Ge2Si3C5 in R3m
functional: PBEsol
lattice parameter a: 3.139 angstrom
cell length c: 40.00 angstrom
volumetric mass density: 4.227 g/cc
nearest-neighbor distance averaged over all atoms: 1.793 angstrom

ordered Sn₀.₂₅Ge₀.₇₅O₂ in Cmmm, #65, [001] axis strained uniaxially by -3%
functional: PBE
lattice parameter a: 6.503 angstrom
b lattice parameter: 6.578 angstrom
cell length c: 5.819 angstrom
volumetric mass density: 6.199 g/cc
nearest-neighbor distance averaged over all atoms: 1.903 angstrom
shortest Sn–neighbor distance in the first coordination shell: 2.020 angstrom

cesium silver bismuth bromide (Cs₂AgBiBr₆) in Fm3̄m, #225
functional: PBEsol
lattice parameter a: 11.19 angstrom
volumetric mass density: 5.038 g/cc
nearest-neighbor distance averaged over all atoms: 3.002 angstrom
shortest Cs–neighbor distance in the first coordination shell: 3.956 angstrom
longest Cs–neighbour distance in the first coordination sphere: 3.956 angstrom
measured: a = 11.278 Å (cubic double perovskite, 300 K, neutron powder diffraction)

GaInNAs in P3m1, #156, (0001) in-plane biaxial strain of +2%
functional: PBEsol
lattice parameter a: 3.831 angstrom
cell length c: 18.26 angstrom
volumetric mass density: 5.868 g/cc
nearest-neighbor distance averaged over all atoms: 2.208 angstrom
shortest Ga–neighbor distance in the first coordination shell: 1.912 angstrom
longest Ga–neighbour distance in the first coordination sphere: 2.450 angstrom

Ta₂Bi₂EuO₉ in Aea2, #41
functional: PBE+U
lattice parameter a: 5.591 angstrom
b lattice parameter: 25.60 angstrom
cell length c: 5.623 angstrom

Ga₂In₂As₃Sb in Amm2, #38
functional: PBE
lattice parameter a: 4.310 angstrom
b lattice parameter: 8.577 angstrom
cell length c: 12.23 angstrom
volumetric mass density: 5.257 g/cc
nearest-neighbor distance averaged over all atoms: 2.584 angstrom

HfTaSe4 in C2/m, -2% biaxial strain in the (001) plane
functional: PBE+D3(BJ)
lattice parameter a: 13.38 angstrom
b lattice parameter: 3.488 angstrom
cell length c: 6.224 angstrom
volumetric mass density: 8.586 g/cc
nearest-neighbor distance averaged over all atoms: 2.606 angstrom
shortest Hf–neighbor distance in the first coordination shell: 2.636 angstrom

Al₅Ag₂Ni in Pmm2, #25, (001) in-plane biaxial strain of +1.2%
functional: PBEsol
lattice parameter a: 3.024 angstrom
b lattice parameter: 3.834 angstrom
cell length c: 10.63 angstrom
volumetric mass density: 5.515 g/cc
nearest-neighbor distance averaged over all atoms: 2.565 angstrom
shortest Ag–neighbor distance in the first coordination shell: 2.479 angstrom